Computed values

Crystal & Symmetry & Case & experimental value & Theory & Remark & Volume [Å³/atom] \\
\hline
cubic trimanganese silicide & Pm$\bar{3}$n, #223 & - & Mn3Si (Fm-3m): volume = 11.67 Å³/atom (diffraction) & TM & doubtful & 10.7 \\
rhombohedral cesium hexafluorobromate(V) & R$\bar{3}$m, #166 & under biaxial strain of +1.5% in the (11$\bar{2}$0) plane & unstrained CsBrF6 (R-3): volume = 17.48 Å³/atom (diffraction) & r²SCAN+D4 & - & 18.7 \\
cubic Ca$_3$MgN & Pm$\bar{3}$m, #221 & - & - & DFT-HSE06 & - & 25.1 \\
orthorhombic Sr$_2$Bi$_2$O$_7$ & Imma, #74 & under biaxial strain of -0.5% in the (010) plane & - & DFT-HSE06 & - & 14.9 \\
monoclinic CaCoS$_2$O$_8$ & C2/m, #12 & - & - & DFT-HSE06 & - & 12.6 \\
monoclinic HfMoTe$_4$ & P2, #3 & - & - & rVV10 & - & 28.8 \\
monoclinic Se$_2$S & C2, #5 & - & - & optPBE-vdW & doubtful: it relaxed to a cell whose proportions differ from the given one's by over 8% & 27.4 \\
rhombohedral FeMnO$_3$ & R$\bar{3}$, #148 & - & - & SevenNet-l3i5 (machine-learned potential) & - & 10.8 \\
TiRhCuGa & F-43m & - & - & BEEF-vdW & - & 14.3 \\
YIn3GaN5 & R3m & - & - & DFT-HSE06 & - & 15.2 \\
tetragonal Cu$_8$Ge & I4/mmm, #139 & - & - & DFT-PBEsol & - & 11.7 \\
rutile vanadium(IV) oxide & - & - & volume = 9.77 Å³/atom (diffraction) & MACE-MPA-0 (machine-learned potential) & - & 10.3 \\
orthorhombic B$_3$AlP$_3$As & Amm2, #38 & - & - & DFT (LDA) & - & 14.0 \\
Ga4NAs3 & Pmm2 & - & - & HSE03 & - & 19.6 \\
NaLuO2 & P63/mmc & at 6 GPa & - & optB86b-vdW & - & 12.6 \\
tetragonal Mg$_6$NiPtPd$_4$ & I4/mmm, #139 & [001] axis strained uniaxially by -1.6% & - & DFT-r2SCAN & - & 15.3 \\
tetragonal MnCu$_2$Ga & P4/mmm, #123 & - & - & DFT-HSE06 & not the ground state; doubtful: it relaxed to a cell whose proportions differ from the given one's by over 8% & 13.9 \\
monoclinic Y$_2$ScCu$_3$O$_6$ & C2/m, #12 & - & - & MACE-MPA-0 (machine-learned potential) & - & 14.9 \\
hexagonal KAgTe & P6$_3$/mmc, #194 & - & - & SevenNet-l3i5 (machine-learned potential) & - & 33.2 \\
tetragonal LaPtSi & I4$_1$md, #109 & - & - & HSEsol & - & 21.6 \\
MnCdTe2 & P-4m2 & - & - & B1WC & - & 32.5 \\
orthorhombic CdHg$_3$SeTe$_3$ & Amm2, #38 & - & - & PET-OMat-S+D3(BJ) (machine-learned potential) & - & 33.6 \\
tetragonal ScPtRhZn & I$\bar{4}$m2, #119 & - & - & DFT-PBEsol & - & 14.9 \\
tetragonal Ta$_{10}$CoRh & I4/mmm, #139 & - & - & r²SCAN+rVV10 & - & 16.8 \\